Calculated properties

Ga₅Al₃TeSe₇ (space group P3m1, #156)
functional: rVV10
c33: 37.50 GPa
c44: 8.46 GPa
νH: 0.265

PbGe₂SSeTe (space group I4mm, #107)
functional: r2SCAN meta-GGA
remark: without LO-TO splitting
maximum zone-center phonon frequency (no LO-TO splitting): 251 cm-1

Y₃ScS₆ (space group Cm, #8)
functional: r²SCAN+D3(BJ)
mean bond length at the Sc site for 6-fold coordination: 2.653 Å
mean bond length at the Y site for 6-fold coordination: 2.753 Å

InCu₂Ga₃O₆ (space group C2/m, #12)
functional: N12
remark: doubtful: the cell and its end members may not have kept one structure
energy of mixing ΔE_mix (reference states: CuGaO₂ and InGaO₂, both in space group R-3m): 85.50 meV atom⁻¹

CuAu₂AsSe₄ (space group I-42m, #121)
functional: optB88-vdW
DOS within ~0.2 eV of EF: 0.523 states/eV per atom

Pb₂SnI₆ (space group R-3m, #166)
functional: vdW-DF3-opt1
volume: 40.6 A^3/atom

MgGa₂Te₃Se (space group P1, #1)
functional: r2SCAN meta-GGA
remark: doubtful
average electron effective mass: 0.43 m_e

Ru₂NiAl₃ (space group Cmmm, #65)
functional: DFT (PBEsol)
formation energy: -0.71 eV/atom

MgLa₂ (space group Cmcm, #63), +0.5% isotropic strain within the (001) plane
functional: HSE06 hybrid DFT
calculated energy gap: 0.00 eV

GeSi₅ (space group Imm2, #44), at the lattice parameters of SnSi₅
functional: evGW0@PBEsol
calculated energy gap: 1.09 eV

Br3F (space group Cmc21)
functional: r²SCAN+D3(BJ)
average electron effective mass: 0.68 m_e

Pb₂Zn₂Se₃Te (space group R3m, #160)
functional: HSE06 hybrid DFT
calculated energy gap: 1.15 eV

TaRuCo (space group P6₃/mmc, #194), pressure: 9 GPa
functional: DFT (PBEsol)
remark: without LO-TO splitting
maximum zone-center phonon frequency (no LO-TO splitting): 286 cm-1

NbRuSi (space group P-6m2, #187), +3% biaxial strain in (10-10), no Poisson relaxation
functional: HSE06 hybrid DFT
DOS within ~0.2 eV of EF: 0.410 states/eV per atom
average Fermi velocity: 6.662 10⁵ m/s
strain energy Es: 40.90 meV atom⁻¹
mean in-plane stress (negative in compression): 13.97 GPa

Hf6N2O (space group P-31m)
functional: AM05
volume: 14.8 A^3/atom

YScAu₄ (space group C2/m, #12)
functional: PET-OMat-S (machine-learned potential)
lowest optical-branch frequency at the BZ center (negative for an imaginary mode): 62.01 cm-1

MgTe (space group P42/mnm), at 0.5 GPa
functional: optB88-vdW
volume: 35.9 A^3/atom
observed: MgTe (P63mc) at ambient pressure: volume = 32.42 Å³/atom (diffraction)

In₃Al₃P₂As₄ (space group P3m1, #156)
functional: MACE-MPA-0 (machine-learned potential)
remark: without LO-TO splitting
maximum zone-center phonon frequency (no LO-TO splitting): 398 cm-1

InBPSb (space group R3m, #160)
functional: vdW-DF-cx
DOS within ~0.2 eV of EF: 0.235 states/eV per atom

TaMoAu₂ (space group Pmmm, #47)
functional: DFT (PBEsol)
formation energy: 0.07 eV/atom

SrAl₂TiO₆ (space group R-3, #148)
functional: DFT (PBEsol)
lowest optical-branch frequency at the BZ center (negative for an imaginary mode): 99.30 cm-1
⟨ε∞⟩: 3.648
lattice thermal conductivity at 300 K, averaged over x, y and z: 7.255 W/mK
basal-plane (⊥ c) lattice thermal conductivity at T = 300 K: 8.565 W/mK
orientation-averaged phonon thermal conductivity at 300 K for isotopically pure material: 7.281 W/mK
directionally averaged long-wavelength refractive index: 1.910

FeF₄ (space group Cmmm, #65), +0.75% [100] uniaxial strain
functional: r2SCAN meta-GGA
remark: not the ground state
net magnetization: 0.00 μB per atom

Li₂LaYSe₄ (space group P2/m, #10)
functional: r²SCAN+D3(BJ)
remark: doubtful: it includes the strain energy of another functional's geometry
formation energy: -1.98 eV/atom

NaRhCl₆ (space group R-3, #148)
functional: rMS-RPBEl
formation energy: -0.53 eV/atom